Computed values

crystal & symmetry & case & measured & functional & remark & result \\
\hline
NiSi2 & #225 & - & - & PBEsol & - & density of states within about 0.2 eV of the Fermi level 0.295 states/eV per atom; mean Fermi velocity 6.607 10⁵ m/s \\
Mg2Zn3CdO6 & #8 & - & - & SevenNet-0+D3(BJ) (machine-learned potential) & - & volume 13 Å³ per atom \\
Li2GeMoO6 & R-3 & +1.5% shear strain between [11-20] and [1-100] & - & PBEsol & - & static permittivity 46 \\
MgCdZn2O4 & P3m1 & - & - & PBE & - & calculated smallest direct gap 0.637 eV \\
SnO2 & I41/amd & on the lattice of TiO2 & - & PBE & - & hole mass (harmonic mean over directions) 2.747 m_e \\
Fe & #139 & +3.38% shear strain between [110] and [001] & - & MEAM (force field) & - & energy relative to the unstrained cell 3.139 meV/atom; shear stress 2.552 GPa \\
LiTlSnSb2 & #115 & - & - & WC & - & energy of formation 0.0 eV per atom \\
WN & F-43m & - & - & PBE & doubtful: it includes the strain energy of another functional's geometry & energy relative to the WC type structure 281.8 meV/atom \\
TiTaWSi6 & #3 & +3% uniaxial strain along [001] & - & PBEsol & - & volume 14 Å³ per atom \\
Sc2InAl3Mg3O12 & #8 & - & - & LAK & doubtful: it includes the strain energy of another functional's geometry & energy of formation -3.2 eV per atom \\
SnGe2C & R3m & - & - & AM05 & - & calculated band gap 0.0 eV \\
CsCl-type CsI & #221 & -2.4% biaxial strain in the (110) plane & unstrained CsI (Pm-3m): volume = 47.62 Å³/atom (diffraction) & PET-OMAD-S (machine-learned potential) & - & volume 44 Å³ per atom \\
B2NP & R3m & -1% biaxial strain in the (0001) plane & - & LDA & - & energy relative to the unstrained cell 2.908 meV/atom; mean in-plane stress, positive in tension -5.373 GPa \\
GaTeCl & - & nanosheet & - & r2SCAN & - & ionization potential 6.9 eV \\
MgLuIn3Tl3 & #115 & - & - & PBE & - & density of states within about 0.2 eV of the Fermi level 0.502 states/eV per atom \\
Li4Nb3Mn3Te2O16 & #8 & +2.4% uniaxial strain along [010] & - & HSE06 & not the ground state & calculated band gap 1.6 eV \\
InAlP2 & #156 & +1% uniaxial strain along [1-100] & - & PBEsol & - & mean transverse strain -0.270 % \\
monoclinic HfO2 & P21/c & +1.5% biaxial strain in the (100) plane & - & PET-OMat-S (machine-learned potential) & - & energy relative to the unstrained cell 6.507 meV/atom; mean in-plane stress, positive in tension 5.779 GPa \\
Mn6GaSn & #187 & -0.8% uniaxial strain along [0001] & - & PBEsol & - & density of states within about 0.2 eV of the Fermi level 1.431 states/eV per atom; spin polarisation near the Fermi level 49.64 %; largest spin moment on one atom 1.379 μB; energy relative to the unstrained cell 0.643 meV/atom; uniaxial stress, positive in tension -2.195 GPa \\
Ge3Si & P-4m2 & -3% biaxial strain in the (100) plane, other dimensions held & - & PBEsol & - & energy relative to the unstrained cell 25.43 meV/atom; mean in-plane stress, positive in tension -6.473 GPa \\
HfS2 & - & sheet, +2.25% biaxial strain in its plane & - & SevenNet-0 (machine-learned potential) & without LO-TO splitting & top optical phonon 313 cm⁻¹ \\
Ga7AlP8 & #115 & +2.4% biaxial strain in the (001) plane & - & PBEsol+D3(BJ) & - & mean electron mass 0.32 electron masses \\
HfSc3N4 & Pm-3m & - & - & PBEsol & - & density of states within about 0.2 eV of the Fermi level 0.144 states/eV per atom; shear modulus (Hill average) 185.8 GPa; Young's modulus (Hill average) 442.6 GPa; elastic constant C11 510.7 GPa; elastic constant C12 102.9 GPa; elastic constant C44 174.6 GPa \\
CsKF2 & #123 & - & - & PBEsol & - & mean electron mass 0.48 electron masses \\
Ba3HfSn2O9 & #65 & - & - & PBE & - & mean electron mass 0.27 electron masses \\
SnSe & - & nanosheet, +1% biaxial strain in its plane & - & PBEsol & doubtful & mean electron mass 0.16 electron masses \\
NbAg & Cmmm & - & - & PBE+rVV10L & - & energy of formation 0.2 eV per atom \\
Hf2Ti2N3 & #160 & - & - & PBEsol & - & volume 12 Å³ per atom \\
SnBi2Se2S & #44 & +1% uniaxial strain along [010] & - & PBE & - & volume 28 Å³ per atom \\
SiC & #156 & +3.38% shear strain between [0001] and [1-100] & unstrained SiC (3-layer polytype, F-43m): highest zone-centre phonon = 795 cm⁻¹ (Raman) & PBEsol & without LO-TO splitting & top optical phonon 919 cm⁻¹ \\
BiTaSe4 & #187 & +1.5% biaxial strain in the (0001) plane & - & WC & - & calculated band gap 0.0 eV \\
CsRbH2 & #166 & - & - & WC & doubtful & mean electron mass 0.48 electron masses \\